Simulation summary

BST 50/50 (BaSrTi2O6) (Cm), -1.6% biaxial strain in the (010) plane by GGA-PBEsol -> calculated E_g^dir 2.208 eV; vs measured: BaSrTi2O6 (alloy, Pm-3m): smallest direct gap 3.96 eV (film, optical transmittance)
KYSn2O6 (Fm-3m) by WC -> calculated E_g^dir 1.592 eV
SnSi3 (R3m) by GW (G0W0 from PBE) -> calculated E_g^dir 0.907 eV
LuYTa2O8 (P2) by WC -> calculated E_g^dir 4.345 eV
AuCs3Te (P6_3/mmc) by GGA-PBEsol -> calculated E_g^dir 1.992 eV
BiClO2Pb (Cmcm), -2% biaxial strain in the (100) plane by GGA-PBEsol -> calculated E_g^dir 1.891 eV; vs measured: BiClO2Pb (Cmcm): optical gap 2.45 eV (at an unstated temperature, by diffuse reflectance, on a powder)
1T-zirconium disulphide (P-3m1), on the lattice of ZrSe2 by PBE+D3(BJ) -> calculated E_g^dir 1.565 eV
Br2Cl4CsRbSn (I-4m2), +4.5% shear strain between [100] and [001] by GLLB-SC -> calculated E_g^dir 3.960 eV